Calculated properties

[PBEsol] NbTaAs4 (space group Cm, monoclinic): formation energy = -0.56 eV/atom
[PBEsol] ScLaAs (space group P4/nmm, tetragonal): resistivity times mean free path, ρλ (in the basal plane) = 12.76 10⁻¹⁶ Ω m², resistivity times mean free path, ρλ (along c) = 29.46 10⁻¹⁶ Ω m², Poisson's ratio (Hill average) = 0.308, longitudinal speed of sound in a polycrystal = 4.330 km/s, transverse speed of sound in a polycrystal = 2.281 km/s, elastic Debye temperature = 263.5 K
[r2SCAN] Au2Pd3Zr (space group Cmmm, orthorhombic), +2% biaxial strain in the (001) plane: longest distance from Pd to its first shell of neighbours = 3.040 Å, strain normal to the (001) plane = -2.351 %
[r2SCAN] CdZn3O2S2 (space group C2, monoclinic), +3% biaxial strain in the (001) plane: longest distance from Cd to its first shell of neighbours = 2.520 Å, strain normal to the (001) plane = -3.613 %
[BLYP] WHf3O8 (space group Immm, orthorhombic), on the lattice of Ir3WO8: density of states within about 0.4 eV of the Fermi level = 0.468 states/eV per atom
[PBEsol] B5PAs3Sb (space group R3m, rhombohedral): hole mass (harmonic mean over directions) = 0.291 m_e, shear modulus (Hill average) = 120.3 GPa, Young's modulus (Hill average) = 278.5 GPa, elastic constant C11 = 305.4 GPa, elastic constant C12 = 54.98 GPa
[PBEsol] MAX-phase GaV2C, +3% biaxial strain in the (0001) plane: density of states within about 0.2 eV of the Fermi level = 0.574 states/eV per atom, energy relative to the unstrained cell = 21.19 meV/atom, mean in-plane stress, positive in tension = 9.344 GPa
[HSE06] ScAgPdIn (space group I-4m2), on the lattice of ScIrPdIn: density of states within about 0.2 eV of the Fermi level = 0.335 states/eV per atom, mean Fermi velocity = 6.144 10⁵ m/s
[HLE17] BeNa2GeSe3S (space group P1, triclinic), +1.5% biaxial strain in the (001) plane: theoretical band gap = 2.55 eV
[r2SCAN] CsKRb2Mg4P4 (space group I4mm), -1% biaxial strain in the (100) plane: lattice constant c = 15.94 Å, density = 2.933 g/cm³, mean distance to the nearest neighbour = 2.905 Å, shortest distance from Rb to its first shell of neighbours = 3.458 Å, longest distance from Rb to its first shell of neighbours = 4.477 Å, strain normal to the (100) plane = 0.318 %
[r2SCAN] Al2B3N5 (space group R3m, rhombohedral), -2.25% biaxial strain in the (0001) plane, other dimensions held: energy relative to the unstrained cell = 17.86 meV/atom, mean in-plane stress, positive in tension = -17.42 GPa
[PBEsol] PbSn3Mo2 (space group Fmm2, orthorhombic): formation energy = 0.06 eV/atom
[r2SCAN+D3(BJ)] SnHfZn2O6 (space group P2_1/c, monoclinic): mean electronic relative permittivity = 4.464, long-wavelength refractive index (mean over directions) = 2.113
[HSE06] CuAgCoTi (space group P4mm, tetragonal), at 6 GPa: theoretical band gap = 0.00 eV
[MVS] Na2KAs (space group Immm, orthorhombic): theoretical band gap = 1.93 eV
[LDA] PtRuW2 (space group P4/mmm, tetragonal): volume = 14.5 Å³/atom
[HISS+SOC] Mg2Ca2PAsI2 (space group P2/m, monoclinic): theoretical band gap = 1.89 eV
[MACE-MPA-0 (machine-learned potential)] Pb6STe5 (space group C2/m, monoclinic): volume = 34.0 Å³/atom
[CHGNet 0.3.0 (machine-learned potential)] Rb2TeCl4I2 (space group I4/mmm), at 4.5 GPa: volume = 29.0 Å³/atom
[r2SCAN+rVV10] K5AuI2Br2 (space group Cm): formation energy = -1.63 eV/atom
[r2SCAN] Nb2BaO6 (space group C2/m, monoclinic): volume = 15.7 Å³/atom [experiment: Nb2BaO6 (P21/c): volume 13.86 Å³/atom (diffraction)]
[mBJ] Al3Ga2P3As2 (space group Imm2, orthorhombic): theoretical band gap = 2.24 eV
[PBEsol] Mo3Ru3N4 (space group P4mm, tetragonal): magnetic moment = 0.05 μB/atom
[HSE06] AlNaSbH (space group P6_3mc, hexagonal): theoretical smallest direct gap = 2.777 eV